Within hybrid DFT (HSE06), the (110) surface of PdBaTe (I41md) (slab thickness = 11.4 Å) is found to have an ionization potential of 3.7 eV. A neutral Al-on-Ti antisite (next to 3 Al, 3 Cu and 6 Ti) in Al3CuTi2 (P3m1) (supercell of 24 atoms) was studied in DFT (PBEsol), where its N(E) within ~0.4 eV of EF equals 0.697 states/eV per atom. In substituting for Ga in MgHfRhGa (F-43m) (1 in 8) was studied in DFT (r2SCAN), where its N(E) within ~0.4 eV of EF equals 0.428 states/eV per atom. Within vdW-DF2, a neutral vacancy on the Pt sublattice in Pt3Fe (P63/mmc) (supercell of 24 atoms) is found to have a N(E) within ~0.4 eV of EF of 1.051 states/eV per atom, a DOS spin polarization near EF of -30.68 % and a highest spin magnetic moment among all atomic sites of 3.060 Bohr magnetons. Within PET-OMAD-S (machine-learned potential), PtCa2Si (P21/m) is found to have an atomic volume of 24 Å³ per atom. Within DFT (r2SCAN), the (11-20) surface of Ni3Pt2Co2 (R3m) (slab thickness = 3.9 Å) is found to have a N(E) within ~0.2 eV of EF of 0.903 states/eV per atom, a DOS spin polarization near EF of -59.76 % and a highest spin magnetic moment among all atomic sites of 2.203 Bohr magnetons. The (11-20) surface of CuNiCo2 (P3m1) (slab thickness = 6.2 Å) was studied in hybrid DFT (HSE06), where its E_vac − EF equals 4.1 eV. Within PET-OMAD-S+D3(BJ) (machine-learned potential), BiAuTe3 (Cmc21) is found to have an enthalpy of formation of 0.1 eV atom⁻¹. tetragonal TiBaO3 (P4mm) was studied in hybrid DFT (HSE06), where its calculated band gap Eg equals 3.4 eV. Measurements on it find a band gap of 3.2 eV. Within DFT-LDA, TiZrGe2O8 (I-4) (remark: doubtful: it includes the strain energy of another functional's geometry) is found to have a mixing energy relative to ZrGeO4 and TiGeO4 in the I41/a structure of 14.21 meV/atom. Within r2SCAN+SOC, NbHfLaN3 (P21/m) is found to have a N(E) within ~0.4 eV of EF of 0.314 states/eV per atom. Pd8SbP2 (C2/m) was studied in r2SCAN+SOC, where its N(E) within ~0.4 eV of EF equals 0.367 states/eV per atom. Within DFT (r2SCAN), a Mo dopant on a vanadium site in gamma-VH2 (Fm-3m) (1/16 substitution) is found to have an energy of substitution of 1.0 eV. Ge8SiC (Imm2) was studied in hybrid DFT (HSE06), where its N(E) within ~0.4 eV of EF equals 0.028 states/eV per atom. alpha-Cs3Sb2Cl9 (P-3m1) was studied in hybrid DFT (HSE06), where its calculated largest energy gap near the Fermi level equals 2.985 eV and its calculated HOMO-LUMO gap equals 2.985 eV. Experimentally, it has an optical gap of 3.09 eV (powder). Cl substituting for P in Rh4SiP (R-3m) (1 in 4) was studied in r2SCAN+D3(BJ)-ATM, where its N(E) within ~0.4 eV of EF equals 0.464 states/eV per atom. Within HSEsol, the (110) surface of ZnRu2Y3 (P4/mmm) (slab thickness = 9.6 Å) is found to have an E_vac − EF of 3.6 eV. Within HSEsol, the (001) surface of BaAg4Sb2 (P42/mnm) (11.2 Å film) (remark: doubtful: it includes the strain energy of another functional's geometry) is found to have a surface formation energy of 0.7 J/m^2. Within r2SCAN+D3(BJ), SnMgLi2Se2S2 (Pc) (remark: doubtful: it includes the strain energy of another functional's geometry) is found to have an enthalpy of formation of -1.2 eV atom⁻¹. A neutral vacancy on the Ta sublattice in TaGe2 (P3212) (27-atom simulation cell, Ge-rich chemical potentials) was studied in DFT (PBEsol), where its formation enthalpy equals 1.4 eV. Within MACE-MPA-0 (machine-learned potential), a neutral vacancy on the Nb sublattice (site 2 of 3) in TiNb3Hf3C7 (Cm) (relative to the pure elements, supercell of 42 atoms) is found to have a formation enthalpy of 5.8 eV. The (100) surface of CoZrGe (P4/nmm) (slab thickness = 3.8 Å) was studied in MACE-MPA-0 (machine-learned potential), where its surface formation energy equals 2.0 J/m^2. The (010) surface of In3AgAu2YCa2 (Amm2) (slab thickness = 20.3 Å) was studied in DFT-LDA, where its calculated band gap Eg equals 0.0 eV. Within DFT (PBEsol), a S dopant on a Se site in MnCu2AgSe4 (I-42m) (25% S doping) is found to have a N(E) within ~0.4 eV of EF of 0.485 states/eV per atom, a DOS spin polarization near EF of 50.92 %, a net magnetic moment of the simulation cell (spin only) of 2.033 Bohr magnetons and a highest spin magnetic moment among all atomic sites of 2.430 Bohr magnetons. An Au dopant on a Pd site in Ag2PdCa3 (P4/mmm) (1/4 substitution) was studied in vdW-DF-cx (remark: doubtful: it includes the strain energy of another functional's geometry), where its energy of substitution equals -0.2 eV. A neutral La vacancy (next to 2 As, 3 S and 1 Se) in La6As2SeS3 (C2/m) (36-atom cell) was studied in r2SCAN+SOC, where its N(E) within ~0.4 eV of EF equals 0.379 states/eV per atom. An O dopant on a F site in α-cristobalite BeF2 (1/16 substitution) was studied in DFT (r2SCAN), where its energy of substitution equals 3.8 eV. Co (P6/mmm) was studied in DFT (r2SCAN), where its net magnetic moment μ equals 1.8 μB per atom. Experiment gives Co (P63/mmc) a saturation moment per atom of 1.72 μB (bulk). Rh was studied in TPSS, where its N(E) within ~0.4 eV of EF equals 1.392 states/eV per atom. The (001) surface of PbPo (Fm-3m) (13.1 Å film) was studied in PET-MAD-S 1.6 (machine-learned potential), where its surface formation energy equals 0.2 J/m^2. A Sc dopant on a Hf site (15-fold site) in Hf5Si3 (P63/mcm) (10% Sc doping) was studied in DFT (r2SCAN), where its N(E) within ~0.4 eV of EF equals 0.449 states/eV per atom. Within DFT (r2SCAN), Sn4NiPd (P4/mmm) is found to have an atomic volume of 21 Å³ per atom.